At the MACE-MPA-0 (machine-learned potential) level, zinc pyroarsenate (C2/m) shows an average volume per atom of 12.5 Å³/atom. As measured, Zn2As2O7 (C2/c) has a volume of 12.13 Å³/atom (240 K, diffraction).